Simulation summary

In the lab, BN (hexagonal (h-BN), P63/mmc) shows a smallest direct gap of 6.45 eV (film, doped, 300 K, photocurrent excitation spectroscopy). Calculations on w-boron nitride with DD-r2SCANH yield a calculated min. direct gap of 10.97 eV.